First-principles data

Calculations on SbInF6 [No. 148] with PBEsol yield a mean atomic volume of 17.8 A^3/atom.
Calculations on Mg3Rh2Cu [No. 65] with r2SCAN+rVV10 yield a mean atomic volume of 14.6 A^3/atom.
Calculations on Co2PdSn4 [No. 166] ((0001) in-plane biaxial strain of +1.5%) with PBEsol yield a mean atomic volume of 18.8 A^3/atom.
Calculations on Si5GeSn4 [R3m] (at 1 GPa) with rev-vdW-DF2 yield a mean atomic volume of 26.4 A^3/atom.
Calculations on In2SnS [No. 122] (+1.5% strain applied along the [110] axis) with mBEEF yield a mean atomic volume of 31.5 A^3/atom.
With PET-MAD-S 1.6 (machine-learned potential), we obtain for La2Ga3Ge [No. 25] a mean atomic volume of 23.4 A^3/atom.
Calculations on Mg2AsP7 [P1] with PBEsol yield a mean atomic volume of 19.8 A^3/atom.
With HSE06, we obtain for InGa3Sb4 [No. 215] a mean atomic volume of 30.4 A^3/atom.
With r²SCAN, we obtain for NbMo4Si [No. 38] a mean atomic volume of 15.4 A^3/atom.
With HSE06, we obtain for Al6P4AsSb [No. 156] a mean atomic volume of 22.2 A^3/atom.
Calculations on molybdenum monophosphide (MoP) [No. 187] with PBEsol yield a mean atomic volume of 14.1 A^3/atom. As measured, MoP (P-6m2) has a volume of 14.35 Å³/atom (diffraction).
Calculations on rocksalt gallium(II) telluride with r²SCAN yield a mean atomic volume of 25.2 A^3/atom. In the lab, GaTe (C2/m) shows a volume of 29.94 Å³/atom (diffraction).
Calculations on CoPdCu [No. 44] with EAM (force field) yield a mean atomic volume of 12.7 A^3/atom.
Calculations on SrCuSeF [No. 129] (+2% strain applied along the [110] axis) with AM05 yield a mean atomic volume of 17.8 A^3/atom. As measured, unstrained SrCuSeF (P4/nmm) has a volume of 18.25 Å³/atom (diffraction).
With N12, we obtain for GaAlP2 [No. 160] a mean atomic volume of 19.8 A^3/atom.
Calculations on HfGe [No. 62] with AM05 yield a mean atomic volume of 17.8 A^3/atom.